Benchmark for AmOBr (P4/nmm)

Volume
- calculated, rev-vdW-DF2: 20.24 Å³/atom
- calculated, r²SCAN+rVV10: 20.57 Å³/atom
- calculated, r2SCAN meta-GGA: 21.7 Å³/atom
- calculated, DFT (PBEsol): 20.24 Å³/atom
- measured: 20.20 Å³/atom (diffraction)